{"compound": "As2BeSi2", "space_group": "I-4m2", "method": "r2SCAN meta-GGA", "computed band gap [eV]": 0.78}
{"compound": "Hg8Mg2S9Se", "space_group": "P1", "method": "DD-RSH-CAM with spin-orbit coupling", "computed band gap [eV]": 2.27}
{"compound": "C17Ta36", "space_group": "P-3m1", "system": "spin polarization neglected", "method": "r2SCAN meta-GGA", "computed band gap [eV]": 0.00}
{"compound": "BeP2Sn", "space_group": "Pna21", "method": "r2SCAN+rVV10", "computed band gap [eV]": 1.05}
{"compound": "InMg2O6Sb", "space_group": "R3", "method": "HSE06 hybrid DFT", "computed band gap [eV]": 4.44}
{"compound": "AsIn", "space_group": "P42/mnm", "method": "HSE06 hybrid DFT", "computed band gap [eV]": 0.55, "experiment": "AsIn (zincblende, F-43m): band gap 0.35 eV (300 K)"}
{"compound": "As7IrMg16N24", "space_group": "Pm", "method": "r2SCANh", "computed band gap [eV]": 1.86}
{"compound": "RbGdIn7Ga3Te12", "space_group": "C2", "method": "HSE06 hybrid DFT", "computed band gap [eV]": 0.56}
{"compound": "As2Cs6Se7", "space_group": "P21/m", "method": "HSE06+D3", "computed band gap [eV]": 1.89}
{"compound": "Ba16O40OsTiW6", "space_group": "Cm", "method": "HSE06 hybrid DFT", "computed band gap [eV]": 1.85}
{"compound": "wurtz-stannite Cu2MgS4Si", "method": "HSE06 hybrid DFT", "computed band gap [eV]": 3.07, "experiment": "band gap 3.2 eV (powder, UV/Vis/NIR diffuse reflectance)"}
{"compound": "Bi17GdSb6Se35Te", "space_group": "Pm", "method": "r2SCAN+rVV10", "computed band gap [eV]": 0.89}